Calculated properties

monoclinic NiPtRu4 in Pm, chemically ordered, Pm by optPBE-vdW → density of states within about 0.4 eV of the Fermi energy 1.188 states/eV per atom
orthorhombic Fe2PdB in Cmcm by PET-OMat-S (machine-learned potential) → enthalpy of formation -0.13 eV atom⁻¹
monoclinic V5Hf in P2/m, at the lattice parameters of TiV5 by BEEF-vdW → density of states within about 0.2 eV of the Fermi energy 1.704 states/eV per atom
trigonal W2SSe2Te in P3m1, -0.8% (0001) biaxial strain by GW (G₀W₀@r²SCAN) → theoretical Eg (direct) 1.516 eV
MnFe2Pt2Co in P4/mmm by PET-OMat-S (machine-learned potential) → frequency of the lowest Γ-point optical mode (negative values denote imaginary frequencies) 61.14 cm-1
tetragonal Bi2Sc2Tl2S in I4/mmm by r²SCAN-L → theoretical energy band gap 0.00 eV
cubic InCl in Fm-3m by WC → atomic volume 30.7 Å³/atom [experiment: InCl (P213): volume 29.56 Å³/atom (diffraction)]
HfSeTe in P3m1 by r²SCAN+rVV10 → theoretical density 7.598 g/cm3, ⟨dNN⟩ 2.740 angstrom, unit cell dimension a 3.863 angstrom, lattice constant c 6.511 angstrom, mean bond length between the Hf site and its 6 nearest neighbours 2.776 angstrom
orthorhombic Ir4SiGe in Pmn2_1, [100], [001] shear strain component = +3.6% by PET-MAD-S 1.6 (machine-learned potential) → E_strain 6.154 meV atom⁻¹, shear stress τ 3.911 GPa
Ga2InAs2Sb in P3m1 by PBEsol (remark: doubtful: differences from other cells or methods may come from unequal k-meshes, smearings or other settings) → VRH shear modulus G 30.73 GPa, Young's modulus (Voigt–Reuss–Hill average) 78.26 GPa, C11 100.4 GPa, C12 38.69 GPa, C13 29.10 GPa, C33 124.3 GPa
tetragonal Al2Pd5U in I4/mmm, +1.5% (110) biaxial strain by PBEsol → unit cell dimension a 4.125 angstrom, lattice constant c 14.90 angstrom, theoretical density 10.80 g/cm3, ⟨dNN⟩ 2.654 angstrom, distance from palladium to the closest atom in its first coordination shell 2.581 angstrom, largest Pd–ligand distance in the first coordination shell 3.206 angstrom
tetragonal NbAlSr2O6 in P4/mmm, P4/mmm ordering, 67% unlike pairs by r²SCANh (remark: doubtful: it includes the strain energy of another functional's geometry) → relative energy vs. Fm-3m ordering 49.37 meV atom⁻¹
Ta2Co in I4/mcm, +1% biaxial strain in the (110) plane by EAM (force field) → atomic volume 15.9 Å³/atom [experiment: unstrained Ta2Co (I4/mcm): volume 15.49 Å³/atom (diffraction)]
Cu6V2S4TeSe3 in Cm, -0.5% biaxial strain in the (001) plane by r2SCAN → largest Se–ligand distance in the first coordination shell 2.431 angstrom, relative change in the (001) interplanar spacing 0.386 %
BaSrScNbO6 in R3 by MACE-MPA-0 (machine-learned potential) → frequency of the lowest Γ-point optical mode (negative values denote imaginary frequencies) -50.18 cm-1
rhombohedral NbTaS4 in R3m by r²SCAN+D3(BJ) → unit cell dimension a 3.342 angstrom, lattice constant c 35.78 angstrom, theoretical density 5.787 g/cm3, ⟨dNN⟩ 2.468 angstrom
tetragonal Cu4SrGe3 in P4/mmm by r2SCAN → theoretical density 6.831 g/cm3, ⟨dNN⟩ 2.553 angstrom, unit cell dimension a 4.196 angstrom, lattice constant c 7.729 angstrom, mean bond length between the Cu site and its 4 nearest neighbours 2.464 angstrom
Fe3Sn2 in R-3m, +3% biaxial strain in the (0001) plane by PBEsol → unit cell dimension a 5.405 angstrom, lattice constant c 19.08 angstrom, theoretical density 8.357 g/cm3, ⟨dNN⟩ 2.573 angstrom, distance from iron to the closest atom in its first coordination shell 2.494 angstrom, largest Fe–ligand distance in the first coordination shell 2.867 angstrom [experiment: unstrained Fe3Sn2 (rhombohedral, R-3m): a = 5.344, c = 19.845 Å]
monoclinic CdLi4N2 in C2/m, -1.2% (0001) biaxial strain by PBEsol → direction-averaged hole mass mh (harmonic mean) 1.165 m0, median optical excitation energy 3.552 eV, E_strain 1.761 meV atom⁻¹, average of the two in-plane principal stresses (tension taken as positive) -1.791 GPa
tetragonal Fe2WNb3 in P4/mmm, FM by r2SCAN → magnetic moment per atom 0.42 μ_B/atom
monoclinic TaHfO4 in C2/m by r2SCAN → atomic volume 13.8 Å³/atom
V4Pt3Co in P4/mmm by PBEsol → theoretical density 13.03 g/cm3, ⟨dNN⟩ 2.502 angstrom, unit cell dimension a 3.214 angstrom, lattice constant c 10.46 angstrom, mean first-shell distance at the Pt site 2.774 angstrom
Hf4SiC5 in R3m by r²SCAN+rVV10 → enthalpy of formation 0.16 eV atom⁻¹
monoclinic ZnAg2FeO4 in P2/m, parallel spin configuration by r2SCAN → magnetic moment per atom 0.50 μ_B/atom
K2Li2CuPdS4 in Cm by HSE06 → density of states within about 0.2 eV of the Fermi energy 0.216 states/eV per atom
cubic K2TeBr6, -3% [001] uniaxial strain by PBEsol → direction-averaged hole mass mh (harmonic mean) 1.142 m0, E_strain 1.144 meV atom⁻¹, tension-positive uniaxial stress -0.344 GPa
monoclinic CCl3F3Ge in C2/m by HSEsol (remark: doubtful) → electron effective mass 2.38 m0
orthorhombic Au3Li3Mn2 in Pmmm by SOGGA11 (remark: not the ground state; doubtful: it relaxed to a cell whose proportions differ from the given one's by over 8%) → density of states within about 0.2 eV of the Fermi energy 0.548 states/eV per atom, near-EF spin polarization -52.06 %, maximum local spin moment 3.822 Bohr magnetons
orthorhombic Ni2BaSi in Pmmn by PBEsol → density of states within about 0.2 eV of the Fermi energy 0.480 states/eV per atom
triclinic Ga2CdZnCu2S6 in P1, +2.4% (001) biaxial strain by r²SCAN+D3(BJ) → atomic volume 20.1 Å³/atom
rhombohedral As2S2Se in R-3m, -0.75% (0001) biaxial strain by SOGGA → theoretical energy band gap 0.71 eV [experiment: unstrained As2S2Se (amorphous): optical gap 2.1 eV]
triclinic C10H6Br6N2O2 in P-1 by rVV10 → VRH shear modulus G 6.48 GPa, Young's modulus (Voigt–Reuss–Hill average) 16.58 GPa, νH 0.279